## tetragonal MgZn₃Zr₄Rh₄ (space group I4mm), uniaxial [001] strain of -2.4%
HSE12s results
theoretical band gap: 0.00 eV

## Na2YScSeS3 (space group Pm)
MACE-MPA-0 (machine-learned potential) results
formation energy: -1.76 eV per atom

## tetragonal cadmium germanium diarsenide (CdGeAs₂) (space group P4̄m2)
LAK results
density of states within about 0.2 eV of the Fermi level: 0.113 states/eV per atom

## cubic VRu₃B (space group Pm3̄m)
LDA results
volume: 12.3 Å³ per atom

## monoclinic HgSbP (space group Cm)
vdW-DF3-opt2 results
density of states within about 0.4 eV of the Fermi level: 0.178 states/eV per atom

## tetragonal Ba₂BeN₂ (space group I4/mmm)
HSE results
theoretical band gap: 1.59 eV

## SiP (space group R-3m)
PET-OMAD-S+D3(BJ) (machine-learned potential) results
volume: 18.7 Å³ per atom
experiment: SiP (Cmc21): volume 20.64 Å³/atom (293 K, diffraction)

## monoclinic Ra₂SrCaBr₈ (space group C2/m)
r²SCAN results
mean electron effective mass: 0.32 electron masses

## trigonal SrRu₂O₆ (space group P3̄1m), under biaxial strain of -4.5% in the (0001) plane, other dimensions fixed
LDA results
theoretical band gap: 0.00 eV
experiment: unstrained SrRu2O6 (P-31m): band gap 0.4 eV (single crystal, 10 K, Ru L3 RIXS)

## triclinic LaYO₄ (space group P1), under biaxial strain of +4.5% in the (010) plane
HSE results
theoretical band gap: 4.35 eV

## rhombohedral Nb₃W₃AlSn (space group R3)
r²SCAN results
theoretical band gap: 0.00 eV

## ZrWSe2Te2 (space group P3m1)
optB88-vdW results
density of states within about 0.2 eV of the Fermi level: 0.337 states/eV per atom
shear modulus (Hill average): 20.74 GPa
Young's modulus (Hill average): 51.31 GPa
elastic constant C11: 91.31 GPa
elastic constant C12: 19.95 GPa
elastic constant C13: 14.80 GPa

## zinc-blende cadmium(II) sulfide
r²SCAN results
mean lattice thermal conductivity at 300 K: 15.86 W/(m K)
mean lattice thermal conductivity at 300 K with a single isotope of each element: 16.75 W/(m K)
experiment: CdS (P63mc): thermal conductivity 16 W/(m K) (283 K)

## trigonal VPt₂S₃Se₃ (space group P3m1)
rVV10 results
elastic constant C13: 31.86 GPa
elastic constant C33: 38.10 GPa
elastic constant C44: 21.82 GPa
largest spin moment on one atom: 1.331 μB
Poisson's ratio (Hill average): 0.276

## orthorhombic Na₂Be₂AsP (space group Imma)
r2SCAN-L results
formation energy: -0.51 eV per atom

## tetragonal ZrCo₂As₂ (space group I4/mmm)
GGA-PBEsol results
theoretical band gap: 0.00 eV

## orthorhombic GaAl₃N₃P (space group Amm2), uniaxial [010] strain of -1.5%
r²SCAN results
energy relative to the unstrained cell: 2.212 meV/atom
uniaxial stress, positive in tension: -3.653 GPa

## Ta2Nb2MoP5 (space group P-6m2)
r²SCAN results
lattice constant a: 3.308 Å
lattice constant c: 16.45 Å
density: 8.506 g/cm³
mean distance to the nearest neighbour: 2.514 Å

## CuSc2O (space group R3m), -3% biaxial strain in the (0001) plane
SevenNet-0 (machine-learned potential) results
remark: without LO-TO splitting
highest zone-center phonon frequency: 401 cm⁻¹

## monoclinic Mg₅HgO₆ (space group P2/m)
GGA-PBEsol results
remark: without LO-TO splitting
highest zone-center phonon frequency: 610 cm⁻¹

## rhombohedral rubidium iodate (RbIO₃) (space group R3m), in the unit cell of CsIO₃
GGA-PBEsol results
theoretical band gap: 2.91 eV
experiment: unstrained RbIO3 (R3m): optical gap 4.0 eV (at an unstated temperature)

## monoclinic Cu₂MgSiO₄ (space group C2/m)
optB88-vdW results
volume: 10.4 Å³ per atom

## PbCdSn2Sb4 (space group I-4), +1.6% biaxial strain in the (001) plane
PET-OMat-S (machine-learned potential) results
energy relative to the unstrained cell: 1.748 meV/atom
mean in-plane stress, positive in tension: 0.447 GPa

## orthorhombic Al₆As₅Sb (space group C222), external pressure of 3 GPa
PET-OMAD-S+D3(BJ) (machine-learned potential) results
mean lattice thermal conductivity at 300 K: 27.74 W/(m K)
mean lattice thermal conductivity at 300 K with a single isotope of each element: 27.93 W/(m K)

## tetragonal Ti₄Fe (space group I4/m), external pressure of 6 GPa
r²SCAN results
lowest optical phonon at the zone centre (negative if imaginary): 92.50 cm⁻¹

## hexagonal VZn₃ (space group P6₃/mmc)
HSE results
net magnetic moment: 0.36 μB per atom

## CaSn2 (space group P-3m1), +1.5% uniaxial strain along [11-20]
HSE results
theoretical band gap: 0.00 eV

## WFe2Ni (space group I4/mmm)
LDA results
remark: doubtful: it includes the strain energy of another functional's geometry
formation energy: 0.01 eV per atom

## monoclinic W₂S₅O (space group C2/m)
PET-MAD-S 1.6 (machine-learned potential) results
remark: doubtful: it relaxed to a cell whose proportions differ from the given one's by over 8%
transverse speed of sound in a polycrystal: 2.350 km/s
elastic Debye temperature: 263.7 K

## tetragonal indium monobismuthide (InBi) (space group P4/nmm), under biaxial strain of +2.4% in the (001) plane, other dimensions fixed
rev-vdW-DF2 results
remark: without LO-TO splitting
highest zone-center phonon frequency: 105 cm⁻¹

## Rb2KNaPt2C4 (space group Cm)
r2SCANh results
energy of mixing from RbKPtC2 and RbNaPtC2 in the P3m1 structure: -0.705 meV/atom

## L10 NiPt (space group P4/mmm)
r²SCAN results
net magnetic moment: 0.63 μB per atom
experiment: Ni0.5Pt0.5 (alloy, Fm-3m): saturation moment per atom 0.22 μB (average moment per atom)